Ti₂TaRu₃ [P4/mmm, No. 123] by PET-OMAD-S (machine-learned potential) → compression modulus 219 GPa
NiFe [I41/amd] by PBE → magnetic moment 1.7 μB/atom [measured: Fe0.5Ni0.5 (alloy, Fm-3m): saturation moment per atom 1.65 μB (magnetisation)]
Hf₄S₃Se₃Te₂ [Pm, No. 6] by TPSS → D(E) averaged from about 0.4 eV below to about 0.4 eV above E_F 0.159 states/eV per atom
Cu6GaBi [P-6m2] by PET-OMat-S (machine-learned potential) → formation energy from the elements 0.1 eV/atom
B₃SbN₂As₂ [P3m1, No. 156] by r2SCAN (remark: doubtful: it includes the strain energy of another functional's geometry) → formation energy from the elements 0.2 eV/atom
Si2N2O [Cmc21], +3% biaxial strain in the (100) plane, other dimensions held by WC → electron effective mass 0.52 mₑ
palladium monosilicide [P2₁3, No. 198], constrained to the CoSi lattice by PBEsol → ⟨d_NN⟩ 2.336 Å, average distance from the Pd site to its 13 nearest neighbors 2.516 Å
LiI [P63mc], -1.2% biaxial strain in the (0001) plane by PBE → lowest optical phonon frequency at Γ (imaginary shown as negative) 30.31 cm-1, mean electronic dielectric constant ε_∞ 3.182, long-wavelength index of refraction (isotropic average) 1.784, refractive index difference n_e − n_o 0.006 [measured: unstrained LiI (phase not stated): electronic permittivity 3.8 (from n squared); unstrained LiI (rocksalt, Fm-3m): refractive index 1.95 (single crystal)]
Al₂Cu [P4/mmm, No. 123] by WC (remark: doubtful) → mean Fermi velocity ⟨v_F⟩ 10.03 10⁵ m/s
ordered Nb₀.₅Ta₀.₅C [R3̄m, No. 166] by PBEsol → density ρ 11.26 g/cm3, ⟨d_NN⟩ 2.218 Å, length of lattice vector a 3.144 Å, lattice constant c 30.80 Å, average distance from the Nb site to its 6 nearest neighbors 2.227 Å
ordered GaP₀.₅As₀.₅ [P4̄m2, No. 115], under biaxial strain of +1% in the (100) plane, other dimensions fixed by PBEsol → computed E_gap 0.8 eV [measured: unstrained GaP0.5As0.5 (alloy, F-43m): band gap 2.05 eV]
ordered CsI₀.₅Br₀.₅ [P4/mmm, No. 123] by PET-MAD-S 1.6 (machine-learned potential) → formation energy from the elements -2.0 eV/atom
NiAs-type chromium(II) telluride by r2SCAN → length of lattice vector a 4.130 Å, lattice constant c 6.439 Å, density ρ 6.271 g/cm3, ⟨d_NN⟩ 2.877 Å [measured: a = 3.98, c = 6.21 Å (NiAs type (B8))]
ordered GaAs₀.₆₂₅Sb₀.₃₇₅ [Cm, No. 8] by PET-OMAD-S (machine-learned potential) → lowest optical phonon frequency at Γ (imaginary shown as negative) 46.11 cm-1
Pd₂NiSi₆ [Immm, No. 71] by LDA → density ρ 5.520 g/cm3, ⟨d_NN⟩ 2.365 Å, length of lattice vector a 3.919 Å, unit cell dimension b 5.723 Å, lattice constant c 11.80 Å, average distance from the Pd site to its 8 nearest neighbors 2.475 Å
GeBi₄Te₇ [P3̄m1, No. 164], -1% strain applied along the [0001] axis by WC → computed E_gap 0.3 eV [measured: unstrained GeBi4Te7 (P-3m1): band gap 0.21 eV (electrical resistivity)]
Li₃Ag [Fm3̄m, No. 225], ε_biax = +2.4% in the (001) plane by PBEsol → D(E) averaged from about 0.2 eV below to about 0.2 eV above E_F 0.366 states/eV per atom, mean Fermi velocity ⟨v_F⟩ 7.716 10⁵ m/s, strain-induced change in total energy 0.744 meV/atom, average in-plane stress (tensile positive) 0.268 GPa
wurtzite SiGe [P63mc] by PBEsol → isotropic shear modulus μ (Hill approximation) 55.85 GPa, E_VRH 136.5 GPa, total energy with respect to the P3̄m1 structure 9.71 meV/atom, Poisson's ratio from the Hill-averaged bulk and shear moduli 0.222, calculated Vickers hardness (empirical relation) 8.433 GPa
B20 cobalt monosilicide by PET-OMAD-S (machine-learned potential) (remark: without LO-TO splitting) → highest phonon wavenumber at q = 0 (without LO–TO splitting) 435 cm-1 [measured: highest zone-centre phonon 420 cm⁻¹ (single crystal, infrared reflectivity)]
RuNbP2 [P3m1], at 6 GPa by PET-OMat-S (machine-learned potential) (remark: doubtful: it relaxed to a cell whose proportions differ from the given one's by over 8%) → V/N 16 Å³ per atom
A15 Mo₃Ir, ε_biax = -1.2% in the (001) plane by PBEsol → V/N 15 Å³ per atom
NbFeGe [Ima2, No. 46] by PBE → length of lattice vector a 7.148 Å, unit cell dimension b 11.23 Å, lattice constant c 6.550 Å [measured: a = 7.194 Å (Guinier powder X-ray diffraction, on the paper's own axes)]
Cd₃Hg₃S₅Se [P3m1, No. 156], ε_biax = -1% in the (0001) plane by r2SCAN → strain-induced change in total energy 1.660 meV/atom, average in-plane stress (tensile positive) -0.913 GPa
rock-salt ScN [Fm-3m], +1.5% shear strain between [001] and [110] by HSE06 → computed E_gap 0.9 eV [measured: unstrained ScN (Fm-3m): band gap 0.9 eV]